Simulation summary

Sb4O4SeTe (C2/m)
functional: r²SCAN
remark: doubtful: it includes the strain energy of another functional's geometry
formation energy: -0.88 eV/atom

Ge2Si (P3m1), under biaxial strain of +4.5% in the (0001) plane, other dimensions fixed
functional: GFN1-xTB (tight binding)
energy relative to the unstrained cell: 43.80 meV/atom
mean in-plane stress, positive in tension: 5.615 GPa

MgAg2In intermetallic (Fm-3m), under uniaxial strain of -3% in the [111] direction
functional: GGA-PBE
uniaxial stress, positive in tension: -4.336 GPa

cubic silicon nitride
functional: HSE06@PBE
calculated band gap: 4.65 eV
expt.: band gap = 4.8 eV (c (cubic))

WS3 (tungsten trisulfide) (P6/mmm), P = 2 GPa
functional: GFN1-xTB (tight binding)
volume: 27.0 Å³/atom

Cs2CuBiBr6 (P4/mmm)
functional: PET-MAD-S 1.6 (machine-learned potential)
formation energy: -1.31 eV/atom

hexagonal Pd2Ge (P-62m), +1.5% biaxial strain in the (10-10) plane
functional: PET-OMat-S (machine-learned potential)
volume: 15.5 Å³/atom

Ti3Fe5 intermetallic (Im-3m), (001) biaxial strain, ε = -3%
functional: r²SCAN
remark: doubtful
density of states within about 0.2 eV of the Fermi level: 0.513 states/eV per atom
spin polarisation near the Fermi level: -15.15 %
largest spin moment on one atom: 2.642 μB

Ga8Te2Se3S3 (P3m1)
functional: HSE06@PBE
calculated band gap: 0.73 eV

Sn2Mo2N5F5 (Pm), +0.75% [001]/[010] shear strain
functional: GGA-PBEsol
remark: doubtful: the cells may differ in a second way, such as a distortion that only some of them made, so their differences needn't come from the stated change
energy relative to the unstrained cell: -20.12 meV/atom
shear stress: 0.087 GPa

titanium tantalum germanide TiTaGe2 (Pmm2), under biaxial strain of +2% in the (100) plane, other dimensions fixed
functional: GGA-PBEsol
mean distance to the nearest neighbour: 2.754 Å
shortest distance from Ge to its first shell of neighbours: 2.748 Å
longest distance from Ge to its first shell of neighbours: 3.064 Å

barium chromium antimonide BaCrSb2 (I4/mmm), under uniaxial strain of -0.75% in the [001] direction
functional: GGA-PBE
density of states within about 0.2 eV of the Fermi level: 0.784 states/eV per atom
largest spin moment on one atom: 3.280 μB
energy relative to the unstrained cell: 0.211 meV/atom
uniaxial stress, positive in tension: -0.235 GPa

SbTaSe4 (Cmmm)
functional: GGA-PBEsol
volume: 26.3 Å³/atom

hafnium cobalt silicide HfCo3Si4 (Pm)
functional: MACE-MPA-0 (machine-learned potential)
shear modulus (Hill average): 60.98 GPa
Young's modulus (Hill average): 163.7 GPa
Poisson's ratio (Hill average): 0.343
longitudinal speed of sound in a polycrystal: 5.714 km/s
transverse speed of sound in a polycrystal: 2.796 km/s
elastic Debye temperature: 403.5 K

VS2 (vanadium disulfide), 2D form, same cell size and shape as VSe2
functional: r²SCAN
remark: doubtful
magnetic moment: 0.34 μB/atom

tungsten molybdenum oxide W2MoO9 (Cmmm), under uniaxial strain of -0.75% in the [010] direction
functional: GGA-PBE
remark: doubtful: the gap is so narrow that the bands may be inverted
electron effective mass: 0.23 m_e

lutetium gallium aluminum oxide LuGaAl2O6 (R3)
functional: GGA-PBE
bulk modulus: 179 GPa

PbSi4C5 (I-4)
functional: GFN1-xTB (tight binding)
volume: 12.1 Å³/atom

MnO (manganese(II) oxide) (R-3m)
functional: GGA-PBEsol
volume: 10.4 Å³/atom
expt.: MnO (Fm-3m): volume = 11.02 Å³/atom (diffraction)

Ru2Pt intermetallic (C2/m), +4.5% [001]/[010] shear strain
functional: GGA-PBEsol
calculated band gap: 0.00 eV

scandium thallium sulfide ScTlS2 (P6_3/mmc), +5.4% [0001]/[1-100] shear strain
functional: r²SCAN
mean distance to the nearest neighbour: 2.715 Å
shortest distance from S to its first shell of neighbours: 2.585 Å
longest distance from S to its first shell of neighbours: 2.618 Å

europium copper phosphide EuCu2P4 (Fddd)
functional: PBE+U
magnetic moment: 1.00 μB/atom

aluminum bismuth oxide AlBiO3 (R-3), (0001) biaxial strain, ε = +2.4%
functional: PBE+D3(BJ)
lattice constant a: 5.156 Å
mean distance to the nearest neighbour: 1.971 Å
shortest distance from Bi to its first shell of neighbours: 2.126 Å
longest distance from Bi to its first shell of neighbours: 2.126 Å

Te2MoO9 (P-3m1), P = 6 GPa
functional: PET-OMAD-S (machine-learned potential)
volume: 13.9 Å³/atom